First-principles data

SrHf20S12 (P2/m) | GGA-PBEsol | volume: 19.7 Å³ per atom
orthorhombic calcium tin oxide | HSE06 hybrid DFT | volume: 12.3 Å³ per atom [lab value: volume 12.42 Å³/atom (diffraction)]